PbLaO2Cl in Cmcm by r²SCAN → cell volume per atom 20.2 Å³/atom
Pb2InCl5 in I4/mcm by r²SCAN+rVV10 → cell volume per atom 26.9 Å³/atom
RhI3 in C2/m by r²SCAN+rVV10 → cell volume per atom 32.5 Å³/atom
NaCaIBr2 in Cmcm by r²SCAN → cell volume per atom 32.3 Å³/atom
ZnZr(BO3)2 in R-3 by r²SCAN → cell volume per atom 9.9 Å³/atom
defect chalcopyrite Hg2SnSe4 in I-4 by HSE06 → cell volume per atom 29.2 Å³/atom [experimental value: volume 27.55 Å³/atom (diffraction)]
Cd(IO3)2 in P2_1 by PBEsol → cell volume per atom 15.7 Å³/atom [experimental value: Cd(IO3)2 (P212121): volume 15.86 Å³/atom (diffraction)]
Sr4CdZnP4 in Pmm2 by r²SCAN → cell volume per atom 26.2 Å³/atom
HfAl2B6 in P6/mmm by PBEsol → cell volume per atom 8.9 Å³/atom
BaAu5 in P6/mmm by r²SCAN → cell volume per atom 22.2 Å³/atom [experimental value: volume 21.23 Å³/atom (diffraction)]
Tl2GeTeO6 in R3 by HSE06 → cell volume per atom 19.5 Å³/atom
TlCrGeS4 in Pm by r²SCAN → cell volume per atom 23.2 Å³/atom
ErTl in Pm-3m by r²SCAN → cell volume per atom 26.1 Å³/atom [experimental value: volume 25.64 Å³/atom (diffraction)]
Cs2KCoF6 in Fm-3m by r²SCAN → cell volume per atom 17.5 Å³/atom
LiY2Sn6 in Cmmm by r²SCAN → cell volume per atom 24.9 Å³/atom
ordered Sr0.5Ca0.5O in R-3m by r²SCAN+rVV10 → cell volume per atom 15.3 Å³/atom
LaRuIr2Si2 in Cmmm by r²SCAN → cell volume per atom 16.7 Å³/atom
MgAlSiN3 in Cc by PBEsol → cell volume per atom 10.6 Å³/atom
KMo3O9 in Cm by r²SCAN+rVV10 → cell volume per atom 11.7 Å³/atom [experimental value: KMo3O9 (C2/m): volume 13.59 Å³/atom (diffraction)]
Hg6(PF6)Te4F3 in I4/m by r²SCAN → cell volume per atom 23.6 Å³/atom
TbMnN2 in P4/mmm by r²SCAN → cell volume per atom 12.0 Å³/atom
Li5Ir2PdPt2 in Amm2 by r²SCAN+rVV10 → cell volume per atom 13.3 Å³/atom
RbAgBi2O4 in P-3m1 by r²SCAN → cell volume per atom 18.5 Å³/atom
AuPb in P6_3/mmc by r²SCAN → cell volume per atom 25.5 Å³/atom
LuAl in Pbcm by r²SCAN+rVV10 → cell volume per atom 21.6 Å³/atom
Ge2S3 in P-31m by r²SCAN+rVV10 → cell volume per atom 24.4 Å³/atom
α-Mg2GeO4 by r²SCAN+rVV10 → cell volume per atom 10.8 Å³/atom [experimental value: Mg2GeO4 (Fd-3m): volume 10.01 Å³/atom (diffraction)]
Li2GeTeO6 in R3 by HSE06 → cell volume per atom 10.5 Å³/atom
BaMg2CoH7 in P3m1 by r²SCAN+rVV10 → cell volume per atom 11.1 Å³/atom
WO2(SO4) in Pc by r²SCAN+D4 → cell volume per atom 14.6 Å³/atom
ScOCl in R-3m by vdW-DF3-opt2 → cell volume per atom 16.2 Å³/atom
Na2CdZnF6 in R3 by LDA → cell volume per atom 12.4 Å³/atom